When magnesium oxide (MgO) (I4/m, No. 87) is calculated with HSE06, the calculated band gap is 4.94 eV. Measurements on MgO (Fm-3m) find a band gap of 7.77 eV.
When cubic boron arsenide (+1.6% uniaxial strain along [110]) is calculated with DD-RSH-CAM, the calculated smallest direct gap is 3.922 eV. Experiment gives unstrained BAs (zinc blende, F-43m) a smallest direct gap of 4.12 eV (300 K, spectroscopic ellipsometry).